When SrGa₂Cl₈ (strontium gallium chloride) (space group P2/c, monoclinic) is calculated with r2SCAN+rVV10, the average volume per atom is 27.4 Å³ per atom.
When CsBa₂YCl₈ (cesium barium yttrium chloride) (space group P2/m, monoclinic) is calculated with r2SCAN+rVV10, the average volume per atom is 32.0 Å³ per atom.
We ran r²SCAN on Ni₃Pd₃S₈ (nickel palladium sulfide) (space group R3̄m, rhombohedral) and found that its average volume per atom is 16.5 Å³ per atom.
When Cu₆FeGeS₈ (space group F4̄3m, cubic) is calculated with r²SCAN, the average volume per atom is 17.8 Å³ per atom.
We ran r2SCAN+rVV10 on C₁₇H₁₄ClNO (space group P2₁, monoclinic) and found that its average volume per atom is 10.3 Å³ per atom.
When Ba₂PdPt₄As₃ (barium palladium platinum arsenide) (space group P4̄m2, tetragonal) is calculated with r²SCAN, the average volume per atom is 20.9 Å³ per atom.
When MnTi₂Te₆ (manganese titanium telluride) (space group C2/m, monoclinic) is calculated with r2SCAN+rVV10, the average volume per atom is 27.1 Å³ per atom.
When Nb₃V₅Ir₄B₈ (niobium vanadium iridium boride) (space group Pm, monoclinic) is calculated with r²SCAN, the average volume per atom is 10.8 Å³ per atom.
We ran r²SCAN on the Cu-Zn-Al compound Cu₅Zn₂Al₂ (space group C2/m, monoclinic) and found that its average volume per atom is 12.5 Å³ per atom.
Measurements on As2O3 (P21/c) find a volume of 16.56 Å³/atom (diffraction). When As₂O₃ (diarsenic trioxide) (space group P4₂/n, tetragonal) is calculated with r2SCAN+rVV10, the average volume per atom is 17.1 Å³ per atom.
We ran r²SCAN on the Ca-Pu-Ir compound Ca₂PuIr₂ (space group Immm, orthorhombic) and found that its average volume per atom is 23.3 Å³ per atom.
When Ba₂GaMoO₆ (barium gallium molybdenum oxide) (space group I4/mmm, tetragonal) is calculated with r2SCAN+U, the average volume per atom is 13.0 Å³ per atom.
We ran r2SCAN+rVV10 on TlCdPuTe₃ (thallium cadmium plutonium telluride) (space group Cmcm, orthorhombic) and found that its average volume per atom is 33.5 Å³ per atom.
We ran r2SCAN+U on Sr₂MnTiO₆ (strontium manganese titanium oxide) (space group Pm3̄m, cubic) and found that its average volume per atom is 11.5 Å³ per atom.
We ran r²SCAN on the Sr-Ga-Sn compound Sr₄Ga₃Sn (space group Pmm2, orthorhombic) and found that its average volume per atom is 32.2 Å³ per atom.
When Y₃Mg₃PtSi₂ (yttrium magnesium platinum silicide) (space group P6̄2m, hexagonal) is calculated with r²SCAN, the average volume per atom is 21.4 Å³ per atom.
When Cs₃BiF₈ (cesium bismuth fluoride) (space group P6₃mc, hexagonal) is calculated with r²SCAN, the average volume per atom is 20.8 Å³ per atom.
We ran r²SCAN on the Ca-La-Ni compound CaLa₂Ni (space group Cmcm, orthorhombic) and found that its average volume per atom is 30.2 Å³ per atom.
We ran r2SCAN+rVV10 on Cs₂ThAt₆ (space group Fm3̄m, cubic) and found that its average volume per atom is 50.8 Å³ per atom.
We ran r²SCAN on BaBiPuO6 (space group P-31c) and found that its average volume per atom is 18.1 Å³ per atom.
When CrNi3Pt (space group C2/m) is calculated with r²SCAN, the average volume per atom is 12.1 Å³ per atom.
When Tl₃Bi₂Cl₆F₃ (space group P321, trigonal) is calculated with r2SCAN+rVV10, the average volume per atom is 26.1 Å³ per atom.
When Mg₂NiTa₂O₈ (magnesium nickel tantalum oxide) (space group C2/c, monoclinic) is calculated with r2SCAN+U, the average volume per atom is 10.9 Å³ per atom.
We ran r²SCAN on Ca3Ni2Zn2Sb4 (space group P-3m1) and found that its average volume per atom is 23.9 Å³ per atom.
When Cs2PrSmS4 (space group P2/m) is calculated with r2SCAN+rVV10, the average volume per atom is 30.7 Å³ per atom.
When the Ta-Nb-Zn compound Ta₃Nb₄Zn (space group P4/mmm, tetragonal) is calculated with r²SCAN, the average volume per atom is 17.5 Å³ per atom.
We ran r²SCAN on the Sc-Au-Zn compound ScAuZn₂ (space group F4̄3m, cubic) and found that its average volume per atom is 16.5 Å³ per atom.
We ran r²SCAN on Tl₄CdPu₃O₁₂ (thallium cadmium plutonium oxide) (space group Im3̄m, cubic) and found that its average volume per atom is 15.7 Å³ per atom.
We ran r2SCAN+U on NaLi₂CeCl₆ (sodium lithium cerium chloride) (space group R3, rhombohedral) and found that its average volume per atom is 23.9 Å³ per atom.
When Ca₂PdF₆ (calcium palladium fluoride) (space group Cmce, orthorhombic) is calculated with r²SCAN, the average volume per atom is 13.5 Å³ per atom.
We ran r²SCAN on ZrCoP (space group P63/mmc) and found that its average volume per atom is 14.6 Å³ per atom.
When RbGe₂SiP₃ (space group Pmc2₁, orthorhombic) is calculated with r2SCAN+rVV10, the average volume per atom is 25.8 Å³ per atom.